We ran SevenNet-0 (machine-learned potential) on ScTaO4 (P21) and found that its V/N is 11 Å3/atom.
When A-type yttria (P-3m1) (strained +4.5% in shear between [11-20] and [0001]) is calculated with PBEsol, the εs is 19. In experiments on unstrained Y2O3 (cubic, Ia-3), the static permittivity is 15.
When BaAlSiH (P3m1) (-1% biaxial strain parallel to (0001)) is calculated with PBE, the orientationally averaged effective hole mass (harmonic average) is 0.591 m_0, the total energy per atom referenced to zero strain is 1.949 meV atom⁻¹ and the mean in-plane stress (negative in compression) is -1.441 GPa.
When MoCoSi2 (P4/mmm) is calculated with PBE, the DOS within ~0.2 eV of EF is 0.751 states/eV per atom and the average band velocity magnitude at EF is 3.469 10⁵ m/s.
We ran PET-OMat-S (machine-learned potential) on ordered PbS0.8Se0.2 (I-4m2) and found that its ΔHf is -0.4 eV per atom.
When double perovskite BYNO (+0.75% biaxial strain parallel to (001)) is calculated with HSE06@PBE, the calculated energy gap is 4.8 eV. When unstrained Ba2YNbO6 (Fm-3m) is measured, the band gap is 3.8 eV (powder, diffuse reflectance).
When ZrCo3B2 (P6/mmm) is calculated with optB88-vdW, the calculated energy gap is 0.0 eV.
We ran PBE on NaLiTaNbO6 (R3) and found that its V/N is 13 Å3/atom.
We ran SevenNet-0 (machine-learned potential) on BaYbMg4Bi4 (C2/m) (remark: without LO-TO splitting) and found that its top zone-centre optical mode is 217 cm-1.
We ran WC on CdAlTlTe4 (I-4) and found that its calculated smallest direct gap is 0.570 eV.
We ran PET-OMat-S (machine-learned potential) on VNbCN (P3m1) (remark: without LO-TO splitting) and found that its top zone-centre optical mode is 694 cm-1.
We ran PBE on BaCaZr2O6 (Imm2) and found that its calculated smallest direct gap is 3.723 eV.
We ran PBEsol on MgS (magnesium sulfide) (P6_3mc) and found that its calculated smallest direct gap is 3.213 eV.
We ran PBE+U on Hg3NiO4 (P6_3mc) and found that its V/N is 17 Å3/atom.
We ran PBE on rhombohedral bismuth (R-3m) and found that its V/N is 37 Å3/atom. As measured, it has a volume of 35.38 Å³/atom (diffraction).
When CoPt3GeSi3 (Pm) is calculated with PBE, the V/N is 15 Å3/atom.
We ran LDA on TlIn2 (P6/mmm) (on the lattice of TlBi2) and found that its calculated energy gap is 0.0 eV.
When Pb2TeSeO6 (Pm) is calculated with SevenNet-l3i5 (machine-learned potential), the V/N is 18 Å3/atom.
We ran LDA on Hf5C3Sn2 (C2/m) (at 3 GPa) and found that its calculated energy gap is 0.0 eV.
We ran PBEsol on Y3GaN4 (Cmmm) (lattice fixed to that of Y3InN4) and found that its bulk elastic modulus is 136 GPa.
We ran HSE06 on stishovite (SiO2) (P42/mnm) and found that its calculated smallest direct gap is 7.111 eV. When SiO2 (P42/mnm) is measured, the optical gap is 8.75 eV (single crystal, 290 K, optical absorption threshold).
When Li2IrOsO6 (R-3) (-3% biaxial strain in the (0001) plane) is calculated with SCAN, the calculated energy gap is 0.0 eV.
When SrZrCo4Ge4 (C2/m) is calculated with PBE, the DOS within ~0.2 eV of EF is 0.654 states/eV per atom.
When GaN (gallium nitride) (-1% biaxial strain parallel to (0001)) is calculated with GW (G₀W₀@PBEsol), the calculated energy gap is 3.2 eV. Measurements on unstrained GaN (2H, P63mc) find a band gap of 3.39 eV (direct).
We ran PBEsol+D3(BJ) on Hg4SSeTe2 (P-42m) (remark: doubtful: it includes the strain energy of another functional's geometry) and found that its ΔHf is -0.1 eV per atom.
We ran r2SCAN on MgAl2CGe (P3m1) (at 6 GPa) and found that its DOS within ~0.2 eV of EF is 0.120 states/eV per atom.
When InB2As3 (Cmc21) (at 16 GPa) is calculated with PBE, the DOS within ~0.4 eV of EF is 0.209 states/eV per atom.
We ran AM05 on TaCuAl (Amm2) and found that its calculated energy gap is 0.0 eV.
We ran r2SCAN+rVV10 on Fe2H3P3O9 (P63/m) (remark: not the ground state) and found that its largest single-site spin moment (m_max) is 3.928 Bohr magnetons.
When cubic STO (Pm-3m) (+0.75% biaxial strain parallel to (111)) is calculated with GW (G₀W₀@PBE), the calculated smallest direct gap is 3.567 eV. Experiment gives unstrained SrTiO3 (Pm-3m) a smallest direct gap of 3.74 eV (photoelectrolysis quantum efficiency).
When fluorite-type magnesium fluoride is calculated with GW (G₀W₀@PBE), the calculated smallest direct gap is 11.06 eV. Measurements on MgF2 (P42/mnm) find a band gap of 12.0 eV.
We ran PBE on a sheet of WSSe (+3.2% biaxial strain in its plane) and found that its orientationally averaged effective hole mass (harmonic average) is 1.615 m_0, its total energy per atom referenced to zero strain is 27.73 meV atom⁻¹ and its average in-plane stress (tensile positive) is 4.484 N/m.